DFT-PBEsol gives rhombohedral MgZnGe2O6 in R3 (-2.4% strain along [11-20], no Poisson relaxation) a mean distance to the nearest neighbour of 1.891 Å, a shortest distance from Ge to its first shell of neighbours of 1.854 Å and a longest distance from Ge to its first shell of neighbours of 1.962 Å.
HSE06@PBE predicts that monoclinic Ge6TeSe5 in Cm (remark: doubtful: the step to a band edge, which was taken from another method's bands, may not hold here) has a calculated band gap of 0.37 eV.
DFT-PBE predicts that Zr5NbN6 in P-3m1 (on the lattice of Ti5NbN6) has a density of states within about 0.4 eV of the Fermi level of 0.285 states/eV per atom.
DFT-PBE gives LaRu3Si2 in P6/mmm a density of states within about 0.2 eV of the Fermi level of 0.870 states/eV per atom.
DFT-PBEsol gives W3Mo2N5 in Amm2 (-0.8% biaxial strain in the (100) plane) a density of states within about 0.2 eV of the Fermi level of 0.504 states/eV per atom and a mean in-plane stress, positive in tension of -5.842 GPa.
revTPSS predicts that tetragonal NiTa2O6 in P42/mnm (spin-polarized, FM) (remark: doubtful: it includes the strain energy of another functional's geometry) has a formation energy of -2.29 eV/atom.
DFT-PBEsol gives orthorhombic NiCuAl2 in Imm2 (uniaxial strain ε = -0.5% along [001]) a lattice constant a of 2.752 Å, a lattice constant b of 7.780 Å, a lattice constant c of 4.712 Å, a density of 5.799 g/cm³, a mean distance to the nearest neighbour of 2.479 Å and a shortest distance from Ni to its first shell of neighbours of 2.474 Å.
PET-MAD-S 1.6 (machine-learned potential) predicts that trigonal Ga2NAs in P3m1 has a formation energy of -0.17 eV/atom.
EAM (force field) predicts that orthorhombic CoNi2Cu3 in Pmmm (uniaxial strain ε = -2% along [010]) has a volume of 11.4 Å³/atom.
PET-MAD-S 1.6 (machine-learned potential) gives rhombohedral MgHgS2 in R3m (-3% (0001) biaxial strain) a volume of 23.5 Å³/atom.
DFT-PBE gives tetragonal In3GaTe4 in I422 (+3% (001) biaxial strain) (remark: doubtful: the gap is so narrow that the bands may be inverted) a mean electron effective mass of 0.29 m_e.
PET-OMat-S+D3(BJ) (machine-learned potential) predicts that AlIn3NSb3 in R3m (remark: without LO-TO splitting) has a highest zone-center phonon frequency of 599 cm-1.
SevenNet-l3i5 (machine-learned potential) predicts that Pb4S3Se in P2/c has a formation energy of -0.55 eV/atom.
DFT-PBE gives MgCuO2 in Pm a formation energy of -1.48 eV/atom.
LAK gives Rb2Pd3S4 in Fddd a mean electron effective mass of 1.04 m_e.
PET-OMat-S (machine-learned potential) gives tetragonal IrCo2NiGe4 in P4/mmm a volume of 13.3 Å³/atom.
PBEsol+D3(BJ) gives beta-Si3N4 in P63/m (+1% (0001) biaxial strain) a volume of 10.6 Å³/atom. When unstrained Si3N4 (P63/m) is measured, the volume is 10.39 Å³/atom (200 K, diffraction).
DFT-PBE gives SrRuO3 in C2/m (-2% biaxial strain in the (100) plane) a density of states within about 0.4 eV of the Fermi level of 0.611 states/eV per atom, an energy relative to the unstrained cell of 2.030 meV/atom and a mean in-plane stress, positive in tension of -1.573 GPa.
DFT-PBEsol predicts that defect chalcopyrite CdGa2Se4 in I-4 (-1% (110) biaxial strain) has a volume of 24.9 Å³/atom. When unstrained CdGa2Se4 (I-4) is measured, the volume is 25.28 Å³/atom (diffraction).
DFT-PBEsol gives orthorhombic FePt2Mn in Pmmm (uniaxial strain ε = -1% along [010]) a density of states within about 0.4 eV of the Fermi level of 0.680 states/eV per atom, a largest spin moment on one atom of 3.396 μB, an energy relative to the unstrained cell of 0.872 meV/atom and a uniaxial stress, positive in tension of -2.025 GPa.
WC predicts that Ni3Cu2Al5 in P4/mmm (remark: doubtful: the k-mesh, or the interpolation on it, may be too coarse) has a density of states within about 0.2 eV of the Fermi level of 0.274 states/eV per atom.
DFT-PBE predicts that rhombohedral Al4AsSb3 in R3m has a mean electron effective mass of 0.09 m_e.
PET-OMat-S (machine-learned potential) predicts that tetragonal Ti2AgIn in P4mm (remark: doubtful: the cell is unstable against strain in DFT) has an elastic constant C44 of 60.70 GPa and a Poisson's ratio (Hill average) of 0.356.
PBE0@PBE gives trigonal PbZnSe2 in P3m1 (at 1 gigapascals) a calculated band gap of 1.76 eV.